D023 HfAl3 [I4/mmm]; DFT (r2SCAN); density: 6.39 g cm⁻³; energy relative to competing phases: -55 meV atom⁻¹; cohesive energy (E_coh): 4.72 eV atom⁻¹; DOS at the Fermi level: 0.27 per eV per atom; vs experiment: density = 6.31 g/cm³ (X-ray)
Sr₄Al₆MoO₁₆ [I4̄m2, no. 119]; TASK; calculated TASK band gap indirectness (E_dir − E_g): 0.00 eV
Mg8V5O16 [Cm]; r2SCAN+U (remark: the magnetic order is undecided); largest local moment: 1.53 μ_B; magnetisation μ_0M: 0.20 T; energy of the lowest non-ferromagnetic order relative to the ferromagnetic state: -10 meV per magnetic atom
monoclinic Nb6C5 [C2/m]; DFT (r2SCAN); α²F-weighted log-average phonon energy from r2SCAN: 33.4 meV; r2SCAN London penetration depth λ_L in the clean limit: 66 nm; clean-limit coherence length (r2SCAN): 110 nm; Fermi-surface variation of the superconducting energy gap Δ calculated with r2SCAN: 46 %; r2SCAN product λ⟨ω²⟩ of EPC constant and mean square phonon frequency: 1124 meV²
alpha-Fe₂O(PO₄); r2SCAN+U; wavenumber of the most intense infrared absorption band: 1001 1/cm; integrated intensity of the strongest infrared band: 1377 km/mol per formula unit; volume-normalized sum of all IR mode intensities: 82.47 km/mol per Å³; strength of the most intense infrared absorption line normalised to the summed strength of all lines: 19 %; highest zone-centre vibrational wavenumber excluding the longitudinal-optical (LO) shift: 1128 1/cm
shandite-type Ni₃Sn₂S₂ [R3̄m, no. 166]; DFT (r2SCAN); net magnetic moment μ: 0.00 μB/atom
In₂TiO₅ (indium titanate) [Pnma, no. 62]; Slack's formula on r2SCAN's elastic constants; κ_L (Slack, 300 K): 4.62 W/(m·K)
Hf2Ge [I4/mcm]; the Boltzmann equation for a metal (on r2SCAN's electron-phonon coupling, with PBEsol's spin-orbit correction); 300 K mean free path of conduction electrons: 9.3 nm; electron-phonon resistivity ρ_e-ph at room temperature: 24.00 μΩ cm; electrical resistivity of a square nanowire 8 nm wide at room temperature (r2SCAN, with any SOC correction): 21.1 μΩ cm; Drude relaxation time at room temperature (r2SCAN, with any spin-orbit correction): 14.6 fs; maximum-to-minimum directional resistivity ratio from r2SCAN with any spin-orbit coupling correction: 2.57; r2SCAN electron-phonon resistivity at room temperature in the lowest-resistivity direction, including any SOC correction: 14.22 μΩ cm; vs experiment: resistivity = 40 μΩ cm (polycrystal, 293 K, four-probe)
PdPtGe₂ [P2₁/m, no. 11]; DFT (r2SCAN); volume: 16.3 Å³ per atom
Ca₅Al₅Sn [P6̄m2, no. 187]; Eliashberg theory (on r2SCAN's linear response, with PBEsol's spin-orbit correction); r2SCAN electronic specific heat coefficient γ, including any spin-orbit correction: 14.16 mJ/(mol K²); anisotropic Eliashberg T_c (r2SCAN, with any spin-orbit correction): 0.0 K; electron-phonon coupling parameter λ_el-ph: 0.33; isotropic Eliashberg T_c: 0.0 K; r2SCAN λ⟨ω²⟩ with spin-orbit correction where applied: 170 meV²; ω_log (r2SCAN, with any SOC correction): 17.6 meV
LiHoSe₂ [R3̄m, no. 166]; hybrid DFT (HSE06) (remark: 4f levels left out); calculated band gap: 2.38 eV
BiSeCl [Pnma]; HSE06+D3; calculated band gap: 2.54 eV
wurtzite-kesterite Ag₂ZnSiS₄; hybrid DFT (HSE06); static dielectric constant κ: 8.3
ScNiIrSi₃ [I4/mmm, no. 139]; DFT (r2SCAN); heat of formation: -0.78 eV atom⁻¹
alpha-Cu3V2O8 [P-1]; Boltzmann equation in r2SCAN+U (remark: without scattering by spins); κ_lat anisotropy ratio (max/min) at room temperature from BTE calculations using r2SCAN with a Hubbard U correction: 2.84; lattice thermal conductivity along the least conductive direction at room temperature (BTE, r2SCAN+U): 1.45 W/(m·K); average lattice thermal conductivity at room temperature (r2SCAN+U): 2.80 W/(m·K)
LiZr₃Te₆ [P3̄m1, no. 164]; rev-vdW-DF2; density: 6.25 g cm⁻³; energy relative to competing phases: 9 meV atom⁻¹; DOS at the Fermi level: 0.37 per eV per atom